DFT results

Cd2Zn2SeTe3 (P-4m2) | r²SCAN (remark: without LO-TO splitting) | highest zone-center phonon: 193 cm⁻¹
Lu2Sc3In2N7 (R3m) | MACE-MPA-0 (machine-learned potential) (remark: without LO-TO splitting) | highest zone-center phonon: 602 cm⁻¹
sylvanite AuAgTe4 | PET-OMAD-S (machine-learned potential) (remark: without LO-TO splitting) | highest zone-center phonon: 163 cm⁻¹; vs expt.: highest zone-centre phonon 158 cm⁻¹ (300 K, polarized Raman)
Sr2Ca2Sb2S (I4/mmm, #139) | PET-OMat-S (machine-learned potential) (remark: without LO-TO splitting) | highest zone-center phonon: 394 cm⁻¹
TiSi2C3 (Pmm2, #25) | PBEsol (remark: without LO-TO splitting) | highest zone-center phonon: 820 cm⁻¹
SiS2 (P6_322, #182) | rev-vdW-DF2 (remark: without LO-TO splitting) | highest zone-center phonon: 616 cm⁻¹; vs expt.: SiS2 (bulk chain structure of edge-sharing tetrahedra, Ibam): highest zone-centre phonon 630 cm⁻¹ (Raman)
BaNi3Cu2 (P6/mmm, #191) | PBEsol (remark: without LO-TO splitting) | highest zone-center phonon: 277 cm⁻¹
Mn2CrSn (F-43m) | PBEsol (remark: doubtful; without LO-TO splitting) | highest zone-center phonon: 260 cm⁻¹
PbTe (P6_3/mmc, #194), biaxially strained by -1.2% in the (11-20) plane | rev-vdW-DF2 (remark: without LO-TO splitting) | highest zone-center phonon: 105 cm⁻¹; vs expt.: unstrained PbTe (rock salt, Fm-3m): highest zone-centre phonon 18 cm⁻¹ (5 K, optical spectroscopy)
YScCu2Ga2 (P-3m1, #164), at 9 gigapascals | SevenNet-0 (machine-learned potential) (remark: without LO-TO splitting) | highest zone-center phonon: 229 cm⁻¹
MgLa2SnO6 (R-3, #148), +2.4% [0001] uniaxial strain, lateral dimensions fixed | HSE06 (remark: without LO-TO splitting) | highest zone-center phonon: 670 cm⁻¹; vs expt.: unstrained MgLa2SnO6 (P21/c): highest zone-centre phonon 668.6 cm⁻¹ (powder, Raman)
SrIrGe2 (R-3m), +2.25% biaxial strain in the (0001) plane | HSE12s (remark: without LO-TO splitting) | highest zone-center phonon: 185 cm⁻¹